In the lab, Fe2O3 (R-3c) shows a volume of 10.06 Å³/atom (diffraction).
Task: estimate the r2SCAN+U result for Fe2O3 (space group C2/m).
Answer: volume per atom 10.9 Å³ per atom

Q: What does r2SCAN+rVV10 give for VCu2Bi (space group P4/mmm)?
A: The volume per atom is 16.5 Å³ per atom.

Task: estimate the r2SCAN+D4 result for Ge3As2Se6 (space group R-3m).
Answer: volume per atom 22.5 Å³ per atom

Task: estimate the r2SCAN+rVV10 result for Al(SCN)3 (space group P-31m).
Answer: volume per atom 15.7 Å³ per atom

Task: estimate the r2SCAN+U result for CeMnInCl6 (space group P4_2nm).
Answer: volume per atom 30.5 Å³ per atom

Task: estimate the DFT (r2SCAN) result for CrNiC (space group Pc).
Answer: volume per atom 9.6 Å³ per atom

Measurements on AlWO4 (C2/m) find a volume of 9.78 Å³/atom (diffraction).
Task: estimate the DFT (r2SCAN) result for AlWO4 (space group I4_1md).
Answer: volume per atom 10.0 Å³ per atom

Experimentally, VPO5 (Pnma) has a volume of 11.87 Å³/atom (diffraction).
Task: estimate the DFT (r2SCAN) result for VPO5 (space group C2/m).
Answer: volume per atom 14.3 Å³ per atom

Task: estimate the DFT (r2SCAN) result for Zr3Cu5 (space group P1).
Answer: volume per atom 15.8 Å³ per atom

Q: What does DFT (r2SCAN) give for Fe3H2 (space group P-31c)?
A: The volume per atom is 7.9 Å³ per atom.

Task: estimate the r2SCAN+rVV10 result for Li5AsH2 (space group Cmmm).
Answer: volume per atom 11.7 Å³ per atom

Task: estimate the DFT (r2SCAN) result for SrW3 (space group P-3m1).
Answer: volume per atom 27.0 Å³ per atom

Task: estimate the DFT-PBEsol result for KNiCoSe2 (space group I-4m2).
Answer: volume per atom 19.4 Å³ per atom

Q: What does hybrid DFT (HSE06) give for Na21CaZr12O35(NO2) (space group Pm)?
A: The volume per atom is 12.8 Å³ per atom.

Task: estimate the DFT (r2SCAN) result for CuSc2Te2F4 (space group Pmma).
Answer: volume per atom 18.7 Å³ per atom

Task: estimate the r2SCAN+rVV10 result for YbCd7Al4As4S8 (space group R3m).
Answer: volume per atom 24.4 Å³ per atom

Q: What does r2SCAN+rVV10 give for AlC3N5 (space group Pnma)?
A: The volume per atom is 9.5 Å³ per atom.

Q: What does r2SCAN+rVV10 give for CuNbCO5 (space group C2/c)?
A: The volume per atom is 10.7 Å³ per atom.

Q: What does DFT (r2SCAN) give for Li3Te2 (space group C2)?
A: The volume per atom is 24.6 Å³ per atom.

Task: estimate the DFT (r2SCAN) result for Pt2Al3Si (space group Pmma).
Answer: volume per atom 16.7 Å³ per atom

Q: What does DFT (r2SCAN) give for BaMo2O7 (space group Pbcm)?
A: The volume per atom is 18.0 Å³ per atom.

Task: estimate the DFT (r2SCAN) result for TaV2In (space group Fm-3m).
Answer: volume per atom 16.9 Å³ per atom

Q: What does r2SCAN+U give for SrMnO(BO3) (space group Pnma)?
A: The volume per atom is 11.8 Å³ per atom.

Task: estimate the r2SCAN+rVV10 result for Co2RuSb4 (space group C2/m).
Answer: volume per atom 19.1 Å³ per atom

Task: estimate the r2SCAN+rVV10 result for Mo2S5 (space group R-3m).
Answer: volume per atom 18.6 Å³ per atom

Q: What does r2SCAN+rVV10 give for PtTiTe3 (space group R3m)?
A: The volume per atom is 25.2 Å³ per atom.

Task: estimate the DFT (r2SCAN) result for Ta11Au2C9 (space group R3m).
Answer: volume per atom 12.5 Å³ per atom

Q: What does DFT (r2SCAN) give for Ge2WSe7 (space group P2)?
A: The volume per atom is 28.1 Å³ per atom.

Measurements on Ag3VO4 (C2/c) find a volume of 14.55 Å³/atom (153 K, diffraction).
Task: estimate the HSEsol result for Ag3VO4 (space group P2_12_12_1).
Answer: volume per atom 14.3 Å³ per atom

Task: estimate the r2SCAN+rVV10 result for Mn5CP2 (space group Pnma).
Answer: volume per atom 11.3 Å³ per atom

Task: estimate the DFT (r2SCAN) result for BaGe2O4 (space group P2_1/c).
Answer: volume per atom 17.7 Å³ per atom

Q: What does DFT (r2SCAN) give for Be7C2N2 (space group P-4m2)?
A: The volume per atom is 6.8 Å³ per atom.